Calculated properties

With r2SCAN, we obtain for rhombohedral Cr₂MnSe₆Sn [R3] a theoretical density of 5.638 g/cm3, a nearest-neighbor distance averaged over all atoms of 2.565 Å, an a-axis length of 6.583 Å, a c of 17.69 Å and an average nearest-neighbor distance at the 6-coordinate Sn site of 2.707 Å.
Calculations on monoclinic In₃O₆Sn₂Ti [C2/c] with r2SCAN yield a theoretical density of 6.620 g/cm3, a nearest-neighbor distance averaged over all atoms of 2.114 Å, an a-axis length of 13.28 Å, a cell parameter along the b axis of 9.760 Å, a c of 5.671 Å and a β (conventional cell) of 97.84 deg.
Calculations on tetragonal GaMn₄ [I4/m] with PBEsol yield a theoretical density of 8.719 g/cm3, a nearest-neighbor distance averaged over all atoms of 2.395 Å, an a-axis length of 6.298 Å, a c of 2.780 Å and an average nearest-neighbor distance at the 12-coordinate Mn site of 2.539 Å.
With HSE06, we obtain for InVO4 [Cmcm] (at 15 GPa) a theoretical density of 5.845 g/cm3, a nearest-neighbor distance averaged over all atoms of 1.766 Å, a smallest first-neighbour distance of indium of 2.078 Å, a distance from In to its farthest first-shell neighbor of 2.143 Å and a volume change of -20.15 %. In the lab, InVO4 (phase not stated) at ambient pressure shows a density of 4.61 g/cm³ (crystalline phase).
With r2SCAN+rVV10, we obtain for TiMoReSe6 [Cm] a theoretical density of 7.117 g/cm3, a nearest-neighbor distance averaged over all atoms of 2.519 Å, an a-axis length of 16.16 Å, a cell parameter along the b axis of 3.337 Å, a c of 7.495 Å and a β (conventional cell) of 111.8 deg.
Calculations on monoclinic C₄H₇I₂NSe₂ [Cc] with PBEsol yield a theoretical density of 3.202 g/cm3, a nearest-neighbor distance averaged over all atoms of 1.443 Å, an a-axis length of 16.74 Å, a cell parameter along the b axis of 5.981 Å, a c of 12.73 Å and a β (conventional cell) of 128.5 deg.
With PBEsol, we obtain for hexagonal EuPd₅ [P6/mmm] a theoretical density of 10.72 g/cm3, a nearest-neighbor distance averaged over all atoms of 2.720 Å, an a-axis length of 5.287 Å, a c of 4.379 Å and a first-shell ⟨d⟩ at the Pd site of 2.660 Å.
Calculations on monoclinic ordered Mg₀.₁₂₅Hg₀.₈₇₅O [Cm] with r2SCAN yield a theoretical density of 9.883 g/cm3, a nearest-neighbor distance averaged over all atoms of 2.059 Å, an a-axis length of 11.86 Å, a cell parameter along the b axis of 7.482 Å, a c of 7.895 Å and a β (conventional cell) of 131.7 deg.
Calculations on PbMnCdF6 [P312] with PBEsol yield a theoretical density of 5.625 g/cm3, a nearest-neighbor distance averaged over all atoms of 2.162 Å, an a-axis length of 5.712 Å, a c of 5.104 Å and an average nearest-neighbor distance at the 6-coordinate Cd site of 2.238 Å.
With r2SCAN+rVV10, we obtain for tetragonal CdInN [P4/nmm] a theoretical density of 7.778 g/cm3, a nearest-neighbor distance averaged over all atoms of 2.200 Å, an a-axis length of 3.458 Å, a c of 8.613 Å and an average nearest-neighbor distance at the 5-coordinate Cd site of 2.450 Å.
With r2SCAN, we obtain for Ba3CaGe2O9 [P-3m1] a theoretical density of 6.009 g/cm3, a nearest-neighbor distance averaged over all atoms of 2.112 Å, an a-axis length of 5.759 Å, a c of 7.132 Å and an average nearest-neighbor distance at the 6-coordinate Ge site of 1.934 Å.
Calculations on hexagonal FeMg₅Y₃ [P6̄2m] with PBEsol (remark: not the ground state) yield a theoretical density of 3.405 g/cm3, a nearest-neighbor distance averaged over all atoms of 2.877 Å, an a-axis length of 7.619 Å, a c of 4.309 Å and a first-shell ⟨d⟩ at the Mg site of 3.175 Å.
Calculations on monoclinic Ge₂PbRb₂Te₄ [C2/m] with r2SCAN yield a theoretical density of 5.361 g/cm3, a nearest-neighbor distance averaged over all atoms of 3.003 Å, an a-axis length of 18.21 Å, a cell parameter along the b axis of 4.283 Å, a c of 9.276 Å and a β (conventional cell) of 117.7 deg.
Calculations on InZr3C2 [P63/mmc] with r2SCAN yield a theoretical density of 6.856 g/cm3, a nearest-neighbor distance averaged over all atoms of 2.439 Å, an a-axis length of 3.364 Å, a c of 20.39 Å and an average nearest-neighbor distance at the 12-coordinate In site of 3.274 Å. In experiments on it, a = 3.352, c = 20.252 Å.
Calculations on orthorhombic ordered V₃Al₀.₅Ga₀.₅ [Amm2] with r2SCAN yield a theoretical density of 6.143 g/cm3, a nearest-neighbor distance averaged over all atoms of 2.559 Å, an a-axis length of 4.285 Å, a cell parameter along the b axis of 5.765 Å, a c of 8.806 Å and an average nearest-neighbor distance at the 14-coordinate V site of 2.780 Å.
Calculations on trigonal CaF₆MnZn [P312] with HSE06 yield a theoretical density of 3.686 g/cm3, a nearest-neighbor distance averaged over all atoms of 2.087 Å, an a-axis length of 5.407 Å, a c of 4.882 Å and an average nearest-neighbor distance at the 6-coordinate Ca site of 2.300 Å.